DFT results

SnPbS2 [Amm2], sheet, 1L nanosheet by DFT (LDA) (remark: doubtful) → ionization potential (IP) 4.27 eV
Zn2Cd2MgS5 [R3m], selenium replacing sulfur (site 2 of 5), 1 out of 20 by DFT (PBE) → substitutional energy 0.42 eV
PbGeCSi [P3m1] by MACE-MPA-0 (machine-learned potential) → cell volume per atom 20.0 Å³/atom
Al2TaTi [Pmmm], (110) face, 6.9 Å thick film by DFT (r2SCAN) → work function 4.50 eV
GeTiO3 [R-3], sheet, 2 layers by DFT (r2SCAN) (remark: doubtful: the cells may differ in a second way, such as a distortion that only some of them made, so their differences needn't come from the stated change) → electron affinity χ 4.18 eV
NaCl-type sodium iodide by DFT (PBEsol) → average ε∞ 3.477, polarization-averaged long-wavelength refractive index 1.865, signed birefringence (nε − nω) 0.000; vs lab value: electronic permittivity = 3 (rock-salt), refractive index = 1.7745 (at 589 nm, 298 K)
SnPbSTe [R3m], neutral vacancy on the tin sublattice, 28 atoms per supercell by DFT (PBEsol) → calculated maximum bandgap in the neighbourhood of the Fermi energy 0.498 eV, calculated electronic gap between occupied and empty levels 0.000 eV
NiPtMnFe3 [P4mm], (110) face, 3.6 Å thick film by SevenNet-0 (machine-learned potential) → E_surf 1.50 J/m2
PtCo [C2/m], (001) face, 17.7 Å thick film by DFT (PBEsol) → average nearest-neighbor distance ⟨dNN⟩ 2.541 Å, distance between the top and bottom atomic planes of the slab 16.20 Å, minimum nearest-neighbour distance 2.509 Å
BAlAsSb [Cm] by PET-OMat-S (machine-learned potential) → bulk modulus K 70 GPa
rutile TiO2 [P42/mnm], (100) surface, 11.5 Å film by hybrid DFT (HSE06) → ionization potential (IP) 8.62 eV; vs lab value: TiO2 (P42/mnm): ionisation energy = 8.2 eV ((110) face)
TaTiGe2 [Amm2], (010) face, 6.0 Å thick film by DFT (LDA) → density of states within about 0.2 eV of the Fermi energy 0.904 states/eV per atom
ScLa2S3 [Immm] by DFT (PBEsol) → theoretical density 5.263 g/cm³, average nearest-neighbor distance ⟨dNN⟩ 2.733 Å, cell parameter a 3.913 Å, unit-cell edge length b 5.659 Å, lattice parameter c 11.94 Å, average distance between La and its 6 nearest neighbours 2.863 Å
PtPdSi2 [Pmn2_1], (100) face, 7.2 Å thick film by DFT (PBE) → average nearest-neighbor distance ⟨dNN⟩ 2.395 Å, distance between the top and bottom atomic planes of the slab 5.312 Å, minimum nearest-neighbour distance 2.359 Å
WMoTe4, sheet, under +0.8% of biaxial strain in its plane by DFT (LDA) → ionization potential (IP) 5.16 eV
Tl6Sb5Bi [P-4m2], titanium replacing thallium (site 2 of 3), 1 out of 12 by DFT (PBE) → substitutional energy 0.11 eV